Calculated properties

Compound; Space group; Case; Functional; Remark; Result; observed
ScGaB2O6; R-3; -; PET-OMat-S (machine-learned potential); without LO-TO splitting; highest-frequency Γ mode without LO–TO splitting 1193 1/cm; -
Ta11W; Cmmm; (001) in-plane biaxial strain of +3%; EAM (force field); -; volume 18.2 Å^3/atom; -
Bi5As4Te; Immm; -; DFT (r2SCAN); -; calculated E_gap 0.00 eV; -
CoPtNi2Si4; I4mm; -; DFT (PBEsol); -; lowest optical-branch frequency at the BZ center (negative for an imaginary mode) 82.42 1/cm; -
Li2SrO2; P-3m1; -; mBEEF; -; electron band mass 0.77 m0; -
LaPbBi2; P4/mmm; -; hybrid DFT (HSE06); doubtful; "DOS within ~0.2 eV of E_F 0.462 states/eV per atom; average Fermi velocity 8.887 10⁵ m/s"; -
SiGe4; R-3m; +2% biaxial strain in the (11-20) plane; MACE-MPA-0 (machine-learned potential); -; "strain energy per atom 8.741 meV/atom; mean in-plane normal stress in the tension-positive convention 2.982 GPa"; -
Pt4GeS5; R-3m; -; DFT (r2SCAN); -; calculated E_gap 0.00 eV; -
C10H8N6; P21/c; -; rVV10; doubtful; orientationally averaged effective hole mass (harmonic average) 3.087 m0; -
MgZn5S6; C222; -2% uniaxial deformation along [001]; evGW0@PBEsol; -; "calculated direct gap E_g,dir 3.697 eV; median optical transition energy E_med 7.840 eV"; -
SrZrTeO6; P312; under 3 GPa; TPSS; -; "E_onset (α = 10 μm⁻¹) 4.076 eV; reflectance R at λ = 589 nm 11.46 %; refractive index at a wavelength of 589 nm 2.024; extinction coefficient at 589 nm 0.000; refractive index at a wavelength of 193 nm 2.207; extinction coefficient at 193 nm 0.636"; -
Ni6PtGe4; P3m1; -; DFT (r2SCAN); -; volume 13.1 Å^3/atom; -
TlInSe; C2/m; +1% biaxial strain in the (001) plane; DFT (r2SCAN); -; longest Tl–X distance (X = first-shell neighbor) 3.473 angstrom; -
Li2ReO3; R-3c; -; N12; not the ground state; "DOS within ~0.4 eV of E_F 0.478 states/eV per atom; spin polarization near the Fermi level 0.28 %; maximum site-projected spin moment 0.536 Bohr magnetons"; -
ordered Hf0.5Ti0.5SiO4; I-4m2; -; SevenNet-l3i5+D3(BJ) (machine-learned potential); -; volume 10.3 Å^3/atom; -
orthorhombic BaSi2; Pnma; +1.2% biaxial strain in the (100) plane; GW (G₀W₀@r2SCAN); -; calculated direct gap E_g,dir 1.540 eV; BaSi2 (Pnma): smallest direct gap = 1.39 eV (film, 500 nm, 295 K, direct absorption edge from photocurrent spectrum)
Gd4BiSbS4; P4/mmm; -; HISS; -; "DOS within ~0.2 eV of E_F 0.264 states/eV per atom; spin polarization near the Fermi level 4.40 %; maximum site-projected spin moment 7.021 Bohr magnetons"; -
CdI3; C2; (100) in-plane biaxial strain of +1.6%; DFT (r2SCAN); -; "longest I–X distance (X = first-shell neighbor) 2.937 angstrom; lattice strain Δd/d_0 of the (100) planes -0.210 %"; -
KBiSTe; Cm; -; PET-OMAD-S+D3(BJ) (machine-learned potential); -; E_form -0.67 eV per atom; -
Au3Ag4Cu2Sb3; P3m1; -; PET-MAD-S 1.6 (machine-learned potential); -; volume 19.2 Å^3/atom; -
La2SeH4; R-3m; -; r2SCANh; -; calculated E_gap 3.05 eV; -
CuAgGa2Se4; P1; -; DFT (PBEsol); -; E_form -0.38 eV per atom; -
V2TaC2; C2/c; lattice parameters set to Zr2TaC2 values; DFT (PBEsol); -; bulk elastic modulus 33 GPa; -
rhombohedral BiAlO3; R3c; (11-20) in-plane biaxial strain of -0.5%; MS-PBEl; -; calculated direct gap E_g,dir 3.164 eV; -
Ca2CoNi3; C2/m; +3.6% uniaxial strain along [010]; DFT (PBEsol); -; "cell length a 8.470 angstrom; cell length b 5.216 angstrom; cell parameter along the c axis 4.910 angstrom; D_calc 5.848 g/cm^3; mean distance to the closest neighbouring atom 2.599 angstrom; shortest bond length from Co to its first coordination sphere 2.455 angstrom"; -
Mg2Hg2SSe3; R3m; -; WC; doubtful: the gap is so narrow that the bands may be inverted; electron band mass 0.05 m0; -
CaMgNiGa2; P4/mmm; -; DFT (LDA); -; calculated E_gap 0.00 eV; -
ZnAuAlTe4; I-4; -; PET-OMAD-S (machine-learned potential); -; volume 28.6 Å^3/atom; -
SrPdP; P63/mmc; -; WC; -; DOS within ~0.2 eV of E_F 0.589 states/eV per atom; -
MnCo2Tl3; P4/mmm; -; vdW-DF-cx; -; "DOS within ~0.2 eV of E_F 0.970 states/eV per atom; spin polarization near the Fermi level -36.02 %; maximum site-projected spin moment 3.400 Bohr magnetons"; -
Ni4SnSb; P4mm; -; hybrid DFT (HSE06); -; "DOS within ~0.2 eV of E_F 0.425 states/eV per atom; elastic stiffness c11 171.7 GPa; elastic stiffness c12 132.7 GPa; elastic stiffness c13 107.7 GPa; elastic stiffness c33 238.7 GPa; elastic stiffness c44 -38.28 GPa"; -
ScPt2Ge; Cmcm; -; HSE03; -; DOS within ~0.2 eV of E_F 0.216 states/eV per atom; -